{"compound": "CdSn2O2Cl2", "space_group": "C2/m", "method": "r2SCAN+rVV10", "electron effective mass m* [m₀]": 0.48}
{"compound": "Co4Ag3", "space_group": "I4/mmm", "method": "GGA-PBEsol", "E_form [eV atom⁻¹]": 0.3}
{"compound": "NaCaAs", "space_group": "F-43m", "system": "on the lattice of NaCaP", "method": "r²SCAN", "median of the optical transition energies [eV]": 4.590}
{"compound": "Ba4Pt", "space_group": "Pm-3m", "method": "LDA", "compression modulus [GPa]": 29}
{"compound": "β-lead(II) oxide", "space_group": "Pbcm", "system": "-1% uniaxial strain along [010]", "method": "AK13", "calculated min. direct gap [eV]": 3.196, "observed": "unstrained PbO (P4/nmm): smallest direct gap 2.84 eV (300 K, optical absorption)"}
{"compound": "C2H6Cd", "space_group": "P21/c", "method": "r²SCAN", "electron effective mass m* [m₀]": 0.76}
{"compound": "Ge2SnSSe2", "space_group": "P-3m1", "method": "GGA-PBEsol", "V/N [Å3/atom]": 22}
{"compound": "ZnHg4Se2Te3", "space_group": "I-4m2", "method": "GGA-PBEsol", "calculated band gap Eg [eV]": 0.0}
{"compound": "PtCo7", "space_group": "P-6m2", "method": "r²SCAN", "density of states N(E) averaged over approximately EF ± 0.2 eV [states/eV per atom]": 0.739, "spin polarization near the Fermi level [%]": -65.00, "maximum atom-resolved spin moment [μB]": 1.882}
{"compound": "Ge2Sn9C5", "space_group": "R3m", "method": "GGA-PBEsol", "E_form [eV atom⁻¹]": 0.7}
{"compound": "NiAs-type PtSn", "space_group": "P6_3/mmc", "method": "r²SCAN", "unit cell dimension a [angstrom]": 4.142, "lattice parameter c [angstrom]": 5.482, "calculated density [g/cc]": 12.80, "avg. NN distance rNN [angstrom]": 2.748, "distance from tin to the closest atom in its first coordination shell [angstrom]": 2.756, "first-shell Sn bond distance (max.) [angstrom]": 2.756, "observed": "a = 4.1, c = 5.43 Å (NiAs type), density 13.18 g/cm³ (niggliite, nickeline group)"}
{"compound": "CsAuZnSe2", "space_group": "Cmme", "method": "HSE06", "calculated min. direct gap [eV]": 2.855, "mh* (harmonic average over directions) [m₀]": 0.694}
{"compound": "BaMnSb2", "space_group": "P4/nmm", "method": "LDA", "calculated band gap Eg [eV]": 0.0}
{"compound": "ScSbSe3", "space_group": "P2_1/m", "system": "+0.8% biaxial strain in the (001) plane", "method": "HSE06+D3", "electron effective mass m* [m₀]": 0.57}
{"compound": "Zr4S5Te3", "space_group": "Pm", "method": "r2SCAN+D3(BJ)", "⟨d⟩ from the Zr site to its 6 NNs [angstrom]": 2.691}
{"compound": "TiMoIr4Ag2", "space_group": "P-4m2", "method": "PBEsol+DMFT", "largest local d moment surviving at long times in the paramagnet [μB]": 0.216, "instantaneous d-shell moment (maximum over sites) [μB]": 1.789, "quasiparticle mass renormalization": 1.079}